Simulation summary

Crystal	Space group	experiment	Functional	Result
ordered Ti0.25Hf0.75O2	Cmmm	-	DFT-PBEsol	static permittivity 49
cesium zirconium fluoride (Cs2ZrF6)	P-3m1	a = 6.41, c = 5.01 Å (diffraction)	DFT (LDA)	lattice constant a 6.204 Å; lattice constant c 4.767 Å; density 4.922 g/cm³; mean distance to the nearest neighbour 2.215 Å
rhombohedral BaTiO3	R3m	BaTiO3 (perovskite, P4mm): band gap = 3.22 eV	GW (G0W0@LDA)	calculated band gap 3.9 eV
V-Mo compound VMo3	Cmmm	-	DFT-PBEsol	volume 15 Å³ per atom